Calculated properties

Within r²SCAN, Y₂Ni₂Ag (space group Cmmm) is found to have a net spin moment of 0.00 Bohr magnetons per atom. AlZr₃N₂ (space group P6₃/mmc) was studied in HSE, where its computed E_gap equals 0.00 eV. YBiO₄ (space group P2/c) was studied in r²SCAN, where its shear elastic modulus equals 43 GPa and its elastic modulus (E) equals 116 GPa. The (01-12) surface of Li3AlH6 (space group R-3) was studied in r²SCAN, where its surface energy γ equals 0.47 J/m². Al₃₁BSb₁₆P₁₆ (space group C2) was studied in HSEsol, where its computed band gap with SOC equals 1.56 eV, its density ρ equals 3.60 g/cc and its decomposition energy ΔEd (compound minus competing phases) equals 60 meV/atom. Within r²SCAN, interstitial N in Zr3NiAs2 (space group Pnma) is found to have a N binding energy (one added atom) of 2.58 eV, a volume occupied by a single inserted N atom of 7.5 Å^3 and a change in the cell's net magnetic moment due to a single nitrogen interstitial of 0.00 Bohr magnetons. Within r²SCAN+rVV10, PdPtBi2 (space group P-3m1) is found to have a density ρ of 13.28 g/cc, a decomposition energy ΔEd (compound minus competing phases) of -7 meV/atom, an atomisation energy per atom of 4.21 eV per atom and an electronic DOS g(EF) of 0.49 per eV per atom. NbFeB (space group P6̄2m) was studied in r²SCAN, where its bulk elastic modulus equals 238 GPa. Within r²SCAN+rVV10, a neutral Bi vacancy in Au2BiSb3 (space group R-3) (Bi-rich) is found to have a formation energy E_f of 0.75 eV. Within r²SCAN, a (201)-oriented Zr₃Sn₂ surface (space group P4/mbm) is found to have an E_vac − EF of 4.26 eV. ScGa(BO₃)₂ (space group R3̄) was studied in HSE, where its mean atomic volume equals 9.3 Å³ per atom. Within r²SCAN+rVV10, NiTh4S3 (space group I4/mmm) is found to have a shear elastic modulus of 53 GPa and an elastic modulus (E) of 136 GPa. Within RPBE, Ti4WIr3 (space group I4/mmm) (slab: large) (remark: −1.84 eV on another face) is found to have a RPBE adsorption energy of F of -1.108 eV. Within HSE, NiSnS (space group P213) is found to have a computed direct band gap of 0.32 eV and a computed band gap with SOC of 0.10 eV. MnSn₂Br₆ (space group C2/m) was studied in r²SCAN+rVV10, where its mean atomic volume equals 29.5 Å³ per atom. Ti7Sn16SiO32 (space group I222) was studied in r²SCANh, where its computed E_gap equals 1.89 eV. Within r²SCAN, Tm₄PtGe₃ (space group Pmm2) (remark: 4f moments left out) is found to have a net spin moment of 0.00 Bohr magnetons per atom. RbLaS₄ (space group P4/nbm) was studied in r²SCAN+rVV10, where its net spin moment equals 0.00 Bohr magnetons per atom. Within DFT-LDA, Bi₃TeS₆ (space group P2₁/m) is found to have a density ρ of 6.54 g/cc, a decomposition energy ΔEd (compound minus competing phases) of 25 meV/atom and an electronic DOS g(EF) of 0.15 per eV per atom. Sb on Zr's site in monoclinic ZrO2 (space group P21/c) was studied in the study of a defect in HSE06 (with r²SCAN's lattice and size correction), where its HSE06 donor charge transition level below the conduction band minimum equals 2.08 eV, its acceptor transition level of the defect above the valence band maximum (HSE06) equals 3.17 eV and its distance of the deepest charge transition level from the closer band edge, calculated with HSE06 equals 2.08 eV. Within r²SCAN, a (101)-oriented BeAl₂SiN₄ surface (space group I4̄2m) is found to have a surface energy γ of 3.06 J/m². Within r²SCAN, diopside (calcium magnesium disilicate) (space group C2/c) is found to have a self-trapping energy EST of a hole of 0.909 eV and a hole polaron level depth (ε_pol − E_VBM) of 2.25 eV. Within r²SCAN, a (112)-oriented LaCuSb₂ surface (space group P4/nmm) is found to have a surface energy γ of 0.80 J/m². Within HSE, BiCd₂SbO₆ (space group P2₁) is found to have a computed E_gap of 2.97 eV. La₂Ir₂Si (space group C2/c) was studied in r²SCAN, where its ΔEf equals -0.92 eV per atom. NaTbSe₂ (space group R3̄m) was studied in r²SCAN, where its ΔEf equals -2.00 eV per atom. Within HSE06+D3, Ag₂Ga₂TeSe₃ (space group C2) is found to have a computed direct band gap of 1.46 eV, a computed band gap with SOC of 1.36 eV, a density ρ of 5.93 g/cc and a decomposition energy ΔEd (compound minus competing phases) of 18 meV/atom. Within r²SCAN, osmium monosilicide (space group Pm3̄m) is found to have a mean atomic volume of 12.7 Å³ per atom. In experiments on OsSi (P213), the volume is 13.22 Å³/atom (diffraction). Within r²SCAN, a (101̄4)-oriented SrGaGe surface (space group P6₃/mmc) (remark: on (10−14), next to Ga, Ge and Sr) is found to have a r2SCAN energy of H₂ fragments coadsorbed on neighboring sites of -0.32 eV. Nb₃₆N₃₇ (space group P6̄m2) (NSP calculation) was studied in r²SCAN, where its density ρ equals 8.09 g/cc, its atomisation energy per atom equals 6.86 eV per atom and its electronic DOS g(EF) equals 0.112 per eV per atom. magnesium metal (space group P4₁32) was studied in r²SCAN+rVV10, where its computed E_gap equals 0.00 eV. Experiment gives Mg (hex, P63/mmc) a band gap of 0 eV (a metal, no gap). VAl₈ (space group I4/mmm) was studied in r²SCAN, where its bulk elastic modulus equals 97 GPa.